formula & space group & case & method & remark & result & expt. \\
\hline
Si$_3$C$_2$Ge & Imm2, no. 44 & (001) in-plane biaxial strain of -3% & MS2 & - & density of states within about 0.2 eV of the Fermi energy 0.118 states/eV per atom & - \\
Ca$_3$Mn$_3$SiGe$_2$ & P6$_3$/mmc, no. 194 & - & GGA-PBE & - & maximum spin magnetic moment on a single atom 3.720 μ_B & - \\
ZrHfMoSi$_6$ & P2, no. 3 & - & GGA-PBEsol & - & average of the 10 shortest interatomic distances from the Hf site 2.743 Å & - \\
AlGaAs$_2$ & Pm, no. 6 & - & SevenNet-l3i5 (machine-learned potential) & - & ΔE$_f$ -0.42 eV atom⁻¹ & - \\
SnZn$_2$O$_3$ & P6$_3$mc, no. 186 & - & GGA-PBE & - & average electron effective mass 0.45 m₀ & - \\
HfZrSe$_4$ & I$\bar{4}$m2, no. 119 & external pressure of 3 GPa & GGA-PBEsol & - & a-axis lattice constant 5.223 Å; cell length c 10.37 Å; density 6.874 g/cc; avg. NN distance r$_{NN}$ 2.611 Å; shortest Hf–X distance (X in the first shell) 2.610 Å; first-shell Hf bond distance (max.) 2.612 Å & - \\
TbCdAs & P$\bar{6}$m2, no. 187 & lattice fixed to that of TbInAs & GGA-PBEsol & - & density of states within about 0.2 eV of the Fermi energy 2.854 states/eV per atom; mean carrier speed at the Fermi energy 0.630 10⁵ m/s; spin polarization around the Fermi energy -90.58 %; maximum spin magnetic moment on a single atom 5.647 μ_B & - \\
NiCu$_2$Al & F$\bar{4}$3m, no. 216 & - & SevenNet-0 (machine-learned potential) & - & mean atomic volume 12.0 Å³ per atom & - \\
CaSnZr$_2$O$_6$ & Pmm2, no. 25 & - & WC & doubtful: it relaxed to a cell whose proportions differ from the given one's by over 8% & average electron effective mass 0.81 m₀ & - \\
NiCuAl & F$\bar{4}$3m, no. 216 & - & GGA-PBEsol & - & mean atomic volume 13.8 Å³ per atom & - \\
Ta$_3$Fe$_3$S$_8$ & R$\bar{3}$m, no. 166 & - & GGA-PBEsol & - & magnetization M 0.57 μB per atom & - \\
Hf$_2$Ti$_7$ & Amm2, no. 38 & uniaxially strained by +3% along [100] & GGA-PBE & - & density of states within about 0.2 eV of the Fermi energy 0.996 states/eV per atom; E(ε) − E(0) 10.51 meV atom⁻¹; uniaxial stress (tension positive) 5.740 GPa & - \\
copper silver sulfide & Cmcm, no. 63 & - & GGA-PBEsol & - & first-shell Ag bond distance (max.) 2.416 Å & - \\
Pb$_2$SnNbO$_6$ & P4/mmm, no. 123 & - & SevenNet-0 (machine-learned potential) & - & mean atomic volume 14.1 Å³ per atom & - \\
Ti$_2$NbMoAl$_{12}$ & Pmmm, no. 47 & - & GGA-PBEsol & - & ΔE$_f$ -0.39 eV atom⁻¹ & - \\
InAlPAs & Pmm2, no. 25 & (001) in-plane biaxial strain of -4.5% & GGA-PBEsol & without LO-TO splitting & ω$_{max}$(Γ) 424 1/cm & - \\
GeSi$_3$ & P3m1, no. 156 & - & HSE06 & - & theoretical energy band gap 0.92 eV & - \\
Na$_2$Zn$_2$O$_3$ & P4$_3$2$_1$2, no. 96 & +2% equibiaxial strain in (100), other strain components zero & HSE06@PBE & - & theoretical energy band gap 2.88 eV & - \\
Ba2FeNbO6 & Amm2 & +1.6% biaxial strain in the (001) plane & GGA-PBE & - & magnetization M 0.43 μB per atom & - \\
Fe$_6$PtCo & P4/mmm, no. 123 & +3% equibiaxial strain in (110), other strain components zero & GGA-PBEsol & - & avg. NN distance r$_{NN}$ 2.510 Å; shortest Co–X distance (X in the first shell) 2.487 Å; first-shell Co bond distance (max.) 2.487 Å & - \\
CuInI$_3$Br & Cm, no. 8 & - & PBE+D3(BJ) & - & ΔE$_f$ -0.66 eV atom⁻¹ & - \\
Li$_2$LaCd & Fm$\bar{3}$m, no. 225 & - & RPBE+D3 & - & density of states within about 0.2 eV of the Fermi energy 1.169 states/eV per atom; mean carrier speed at the Fermi energy 2.610 10⁵ m/s; isotropic shear modulus μ (Hill approximation) 11.95 GPa; polycrystalline Young's modulus (Hill) 31.52 GPa; C$_{11}$ 40.72 GPa; C$_{12}$ 23.08 GPa & - \\
MgZnTe2 & P3m1 & +4.5% biaxial strain in the (11-20) plane & HSE06@PBE & - & theoretical direct gap E$_g$,dir 1.679 eV & - \\
MgZn$_2$O$_3$ & P3m1, no. 156 & - & HSE06 & - & theoretical energy band gap 2.97 eV & MgZn2O3 (alloy, P63mc): band gap = 3.99 eV (film, optical transmission) \\
Pb$_3$Se$_2$Te & P$\bar{3}$m1, no. 164 & +1.5% equibiaxial strain in (0001), other strain components zero & r²SCAN & - & theoretical energy band gap 0.83 eV & - \\
CuMnO$_2$ & P$\bar{1}$, no. 2 & external pressure of 4.5 GPa & GGA-PBE & - & average electron effective mass 0.86 m₀ & - \\
Hf$_3$VCN$_3$ & Amm2, no. 38 & applied [010]–[001] shear of +3% & LDA & - & magnetization M 0.02 μB per atom & - \\
TiWO$_4$ & Cmmm, no. 65 & (001) in-plane biaxial strain of +2.4% & CHGNet 0.3.0 (machine-learned potential) & doubtful: it relaxed to a cell whose proportions differ from the given one's by over 8% & mean atomic volume 11.8 Å³ per atom & - \\
HgCdSeTe & R3m, no. 160 & - & GGA-PBEsol & - & density of states within about 0.2 eV of the Fermi energy 0.492 states/eV per atom; mean carrier speed at the Fermi energy 5.374 10⁵ m/s & - \\
Mn$_3$Al$_9$P & P6$_3$/mmc, no. 194 & - & GGA-PBE & - & ΔE$_f$ -0.26 eV atom⁻¹ & - \\
tetragonal Ruddlesden-Popper Sr3Hf2O7 & I4/mmm & - & r2SCAN+SOC & - & direction-averaged hole mass m$_h$ (harmonic mean) 1.452 m₀ & - \\
In$_3$AlGaAs$_5$ & Cm, no. 8 & - & GGA-PBEsol & - & shortest Al–X distance (X in the first shell) 2.453 Å; first-shell Al bond distance (max.) 2.483 Å & - \\